Calculated properties

When Hf3SnS8 (space group P2/m) is calculated with PBE+D3(BJ) (remark: doubtful: the gap is so narrow that the bands may be crossed or inverted), the computed smallest direct gap is 0.669 eV.
In experiments on LiI (Fm-3m) at ambient pressure, the volume is 27.00 Å³/atom (diffraction). When LiI (space group Fm-3m) (at 3 GPa) is calculated with DFT-PBE, the volume is 24.3 Å³/atom.
When TaNbRu2 (space group I4/mmm) (at 2.5 GPa) is calculated with DFT-PBE, the density of states within about 0.2 eV of the Fermi level is 1.083 states/eV per atom and the mean Fermi velocity is 4.114 10⁵ m/s.
Measurements on LiCl (Fm-3m) find a highest zone-centre phonon of 201 cm⁻¹ (film, far-infrared transmission). We ran PET-MAD-S 1.6 (machine-learned potential) on LiCl (space group P63mc) (remark: without LO-TO splitting) and found that its top optical phonon is 370 cm-1.
When Ba2InNbO6 (space group P4/mmm) (+0.5% biaxial strain in the (001) plane) is calculated with SevenNet-l3i5 (machine-learned potential), the volume is 15.1 Å³/atom.
When LiAsF6 (space group R-3) is calculated with vdW-DF-cx, the volume is 12.0 Å³/atom.
When PbSnI6 (space group R3, no. 146) ([1-100], [0001] shear strain component = +2.25%) is calculated with PBE0@PBE (remark: doubtful: the k-points may have missed a band edge, or a crossing of bands), the computed smallest direct gap is 1.909 eV.
We ran SevenNet-0 (machine-learned potential) on TiRuIr2O8 (space group Cmm2, no. 35) and found that its energy of formation is -1.39 eV/atom.
When KNO3 (space group R3m, no. 160) (ε_[1-100] = +1%, uniaxial) is calculated with HSE06@PBE, the computed band gap is 5.09 eV.
We ran r²SCAN+rVV10 on ZrTi3Si4 (space group Pmm2, no. 25) (remark: doubtful: it includes the strain energy of another functional's geometry) and found that its energy of formation is -0.53 eV/atom.
When Hf2ZrCN2 (space group C2, no. 5) (biaxially strained by -2.4% in the (001) plane) is calculated with DFT-PBE, the density of states within about 0.4 eV of the Fermi level is 0.256 states/eV per atom and the mean in-plane stress, positive in tension is -12.99 GPa.
We ran DFT (LDA) on Be5Sc (space group P6/mmm, no. 191) and found that its volume is 9.9 Å³/atom.
When LaInN2 (space group P4/mmm, no. 123) is calculated with DFT-HSE06, the computed band gap is 0.00 eV.
Experiment gives unstrained HfSe2 (P-3m1) a = 3.742, c = 6.153 Å (powder X-ray diffraction) and a density of 7.46 g/cm³. We ran PBE+D3(BJ) on 1T-HfSe2 (space group P-3m1, no. 164) (biaxially strained by -0.8% in the (0001) plane) and found that its lattice constant a is 3.686 Å, its lattice constant c is 6.096 Å, its density is 7.790 g/cm³, its mean distance to the nearest neighbour is 2.660 Å, its shortest distance from Hf to its first shell of neighbours is 2.660 Å and its longest distance from Hf to its first shell of neighbours is 2.660 Å.
When InGa3N4 (space group Pm) (-2% uniaxial strain along [010]) is calculated with DFT-PBE, the longest distance from Ga to its first shell of neighbours is 2.018 Å and the mean transverse strain is 0.477 %.
We ran PET-OMat-S (machine-learned potential) on HfZrTa2Si4 (space group Pm, no. 6) and found that its bulk modulus is 165 GPa.